Simulation summary

Q: What does GGA-PBEsol give for trigonal Ga$_2$Al$_2$AsSb$_3$ [P3m1]?
A: The elastic constant C$_{33}$ is 120.0 GPa, the elastic constant C$_{44}$ is 24.46 GPa, the Voigt-Reuss-Hill Poisson ratio ν$_{VRH}$ is 0.270, the empirical Vickers hardness estimate is 4.527 GPa, the longitudinal wave speed c$_L$ in a polycrystal is 4.453 km/s and the aggregate shear-wave velocity V$_S$ is 2.499 km/s.

Q: What does GGA-PBEsol give for tetragonal ZrWAg [P4/nmm]?
A: The elastic constant C$_{33}$ is 158.1 GPa, the elastic constant C$_{44}$ is 68.27 GPa, the direction-averaged Drude plasma frequency is 4.357 eV, the in-plane Drude plasma frequency is 4.601 eV, the Drude plasma energy ħω_p along the c axis is 3.820 eV and the directionally averaged resistivity–mean free path product is 13.02 10⁻¹⁶ Ω m².

Task: estimate the vdW-DF-cx result for rhombohedral KSnBr$_3$ [R3c].
Answer: elastic constant C$_{33}$ 17.25 GPa, elastic constant C$_{44}$ 4.94 GPa, largest normal-mode wavenumber at the simulation cell's Brillouin-zone center 149.6 1/cm, Voigt-Reuss-Hill Poisson ratio ν$_{VRH}$ 0.410, longitudinal wave speed c$_L$ in a polycrystal 2.594 km/s and aggregate shear-wave velocity V$_S$ 1.011 km/s

Q: What does r²SCAN give for magnesite (MgCO$_3$) (at 5 GPa)?
A: The elastic constant C$_{33}$ is 188.2 GPa, the elastic constant C$_{44}$ is 70.96 GPa, the Voigt-Reuss-Hill Poisson ratio ν$_{VRH}$ is 0.261, the longitudinal wave speed c$_L$ in a polycrystal is 8.955 km/s, the aggregate shear-wave velocity V$_S$ is 5.093 km/s and the elastic Debye temperature θ$_D$ is 814.0 K.
When MgCO3 (R-3c) at ambient pressure is measured, the C44 is 59.7 GPa (Brillouin spectroscopy) and the Debye temperature is 746.8 K (single crystal, 298 K, from elastic constants, Hill average from single-crystal elastic constants, ultrasonic pulse). When MgCO3 (calcite type, R-3c) at ambient pressure is measured, the Poisson's ratio is 0.251 (298 K, Hill average of single-crystal stiffnesses, ultrasonic pulse). When MgCO3 (magnesite, R-3c) at ambient pressure is measured, the C33 is 156 GPa (298 K), the longitudinal speed of sound is 8.2 km/s and the transverse speed of sound is 4.75 km/s.

Q: What does HSE give for tetragonal Y$_2$NBi [P4/nmm]?
A: The elastic constant C$_{33}$ is 136.5 GPa, the elastic constant C$_{44}$ is 22.18 GPa and the Voigt-Reuss-Hill Poisson ratio ν$_{VRH}$ is 0.346.

Q: What does GGA-PBEsol give for Mg2Y3Ag [P4/mmm]?
A: The elastic constant C$_{33}$ is 61.53 GPa, the elastic constant C$_{44}$ is 34.61 GPa, the direction-averaged Drude plasma frequency is 3.060 eV, the in-plane Drude plasma frequency is 3.152 eV, the Drude plasma energy ħω_p along the c axis is 2.866 eV and the directionally averaged resistivity–mean free path product is 17.54 10⁻¹⁶ Ω m².

Q: What does GGA-PBEsol give for Ni2Ga2Si [P-3m1]?
A: The elastic constant C$_{33}$ is 307.3 GPa, the elastic constant C$_{44}$ is 79.28 GPa, the Voigt-Reuss-Hill Poisson ratio ν$_{VRH}$ is 0.284, the longitudinal wave speed c$_L$ in a polycrystal is 5.994 km/s, the aggregate shear-wave velocity V$_S$ is 3.292 km/s and the elastic Debye temperature θ$_D$ is 465.2 K.

Task: estimate the GGA-PBEsol result for trigonal Cs$_3$NaW$_2$O$_8$ [P$\bar{3}$m1].
Answer: elastic constant C$_{33}$ 70.04 GPa, elastic constant C$_{44}$ 8.29 GPa, largest normal-mode wavenumber at the simulation cell's Brillouin-zone center 924.4 1/cm, Voigt-Reuss-Hill Poisson ratio ν$_{VRH}$ 0.301, longitudinal wave speed c$_L$ in a polycrystal 2.769 km/s and aggregate shear-wave velocity V$_S$ 1.476 km/s

Q: What does GGA-PBEsol give for LaNiRuSi2 [I-4m2]?
A: The elastic constant C$_{33}$ is 162.0 GPa, the elastic constant C$_{44}$ is 100.9 GPa, the direction-averaged Drude plasma frequency is 3.993 eV, the in-plane Drude plasma frequency is 3.408 eV, the Drude plasma energy ħω_p along the c axis is 4.961 eV and the directionally averaged resistivity–mean free path product is 14.95 10⁻¹⁶ Ω m².

Task: estimate the GGA-PBEsol result for tetragonal K$_2$CsOBr [P4/mmm].
Answer: elastic constant C$_{33}$ 39.75 GPa, elastic constant C$_{44}$ 7.06 GPa, Voigt-Reuss-Hill Poisson ratio ν$_{VRH}$ 0.256, longitudinal wave speed c$_L$ in a polycrystal 3.295 km/s, aggregate shear-wave velocity V$_S$ 1.886 km/s and elastic Debye temperature θ$_D$ 197.9 K

Q: What does GGA-PBEsol give for CaAl2Si2 [P63/mmc]?
A: The elastic constant C$_{33}$ is 93.78 GPa, the elastic constant C$_{44}$ is 27.03 GPa, the Voigt-Reuss-Hill Poisson ratio ν$_{VRH}$ is 0.273, the longitudinal wave speed c$_L$ in a polycrystal is 6.729 km/s, the aggregate shear-wave velocity V$_S$ is 3.758 km/s and the elastic Debye temperature θ$_D$ is 454.2 K.
When CaAl2Si2 (CaAl2Si2 type, P-3m1) is measured, the Debye temperature is 390 K (calorimetric, relaxation calorimetry).

Q: What does GGA-PBEsol give for CdSnPAs [R3m]?
A: The elastic constant C$_{33}$ is 92.23 GPa, the elastic constant C$_{44}$ is 17.44 GPa, the Voigt-Reuss-Hill Poisson ratio ν$_{VRH}$ is 0.329, the longitudinal wave speed c$_L$ in a polycrystal is 4.007 km/s, the aggregate shear-wave velocity V$_S$ is 2.023 km/s and the elastic Debye temperature θ$_D$ is 226.2 K.

Q: What does DFT-LDA give for CsAcSe2 [P63/mmc]?
A: The elastic constant C$_{33}$ is 55.24 GPa, the elastic constant C$_{44}$ is 19.56 GPa, the Voigt-Reuss-Hill Poisson ratio ν$_{VRH}$ is 0.282, the longitudinal wave speed c$_L$ in a polycrystal is 3.156 km/s, the aggregate shear-wave velocity V$_S$ is 1.738 km/s and the elastic Debye temperature θ$_D$ is 174.7 K.

Q: What does GGA-PBEsol give for Au2HgGeTe4 [I-42m]?
A: The elastic constant C$_{33}$ is 60.08 GPa, the elastic constant C$_{44}$ is 22.32 GPa, the Voigt-Reuss-Hill Poisson ratio ν$_{VRH}$ is 0.374, the longitudinal wave speed c$_L$ in a polycrystal is 3.027 km/s, the aggregate shear-wave velocity V$_S$ is 1.357 km/s and the elastic Debye temperature θ$_D$ is 145.1 K.

Q: What does HSE06+D3(BJ) give for trigonal ZrSnPt$_3$Se$_{10}$ [P3m1]?
A: The elastic constant C$_{33}$ is 54.37 GPa, the elastic constant C$_{44}$ is 27.44 GPa and the Voigt-Reuss-Hill Poisson ratio ν$_{VRH}$ is 0.244.

Task: estimate the GGA-PBEsol result for tetragonal AgCu$_2$AlS$_4$ [I$\bar{4}$2m].
Answer: elastic constant C$_{33}$ 99.04 GPa, elastic constant C$_{44}$ 23.62 GPa and Voigt-Reuss-Hill Poisson ratio ν$_{VRH}$ 0.415